Computed values

- Ba$_2$SrH$_3$O$_3$Br$_3$ [R3], +2% uniaxial strain along [11-20]: DD-r2SCANH computed lowest direct band-gap energy E$_{dir}$ 7.095 eV
- hexagonal InFeO$_3$: r²SCAN (remark: not the ground state) cell volume per atom 12 Å^3/atom [expt.: volume 11.67 Å³/atom (296 K, diffraction)]
- In$_2$Ga$_3$AsBi$_4$ [R3m]: PBEsol lowest zone-center optical phonon frequency (negative if imaginary) 20.34 cm-1
- PtPdAgIn [Pmmm]: rMS-RPBEl density of electronic states g(E) within roughly 0.2 eV on either side of the Fermi level 0.220 states/eV per atom, average electron speed at the Fermi level 5.970 10⁵ m/s
- triiron aluminide [Fm-3m]: PBEsol net magnetic moment μ 1.4 Bohr magnetons per atom [expt.: saturation moment per atom 1.3 μB]
- ScAl2B6 [P6/mmm]: r²SCAN phonon-induced electrical resistivity parallel to the basal plane at room temperature 22.46 μΩ-cm, c-axis ρ$_e$-ph at room temperature 5.859 μΩ-cm, EPC constant λ 0.437, average distance an electron travels between collisions at room temperature 12.73 nm
- Pb$_2$MnO$_2$Cl$_2$ [I4/mmm]: r2SCAN+rVV10 (remark: without LO-TO splitting) highest phonon wavenumber at q = 0 (without LO–TO splitting) 481 cm-1
- Ba$_2$SrCaTe$_4$ [P2/m]: PBEsol (remark: doubtful) electron effective mass 0.35 m_e
- delta′-Ti2N [I41/amd]: r²SCAN lowest zone-center optical phonon frequency (negative if imaginary) 217.2 cm-1
- KHCl2 [R-3m]: HSE06 lowest zone-center optical phonon frequency (negative if imaginary) 27.64 cm-1
- PdNi$_2$Ga [P4/mmm], -0.8% biaxial strain in the (110) plane: AM05 cell volume per atom 12 Å^3/atom
- CaInO$_2$Cl [C2/m]: PBEsol formation energy per atom -2.2 eV atom⁻¹
- B2NP [Pmn21], -2.25% uniaxial strain along [010]: PET-OMat-S (machine-learned potential) cell volume per atom 9 Å^3/atom
- TiZnAl [P-6m2]: HSEsol c$_{13}$ 59.91 GPa, c$_{33}$ 237.0 GPa, c$_{44}$ 105.0 GPa, polycrystalline Poisson's ratio ν (Hill average) 0.197, longitudinal wave speed c$_L$ in a polycrystal 6.980 km/s, v$_t$ (polycrystal) 4.288 km/s
- Ba2Ag2AsBi [P-6m2]: PBEsol (remark: without LO-TO splitting) highest phonon wavenumber at q = 0 (without LO–TO splitting) 157 cm-1
- Sc$_2$Zr$_2$FeRuCo$_2$ [I4mm], +2.4% biaxial strain in the (001) plane: PET-OMat-S (machine-learned potential) lowest zone-center optical phonon frequency (negative if imaginary) 104.1 cm-1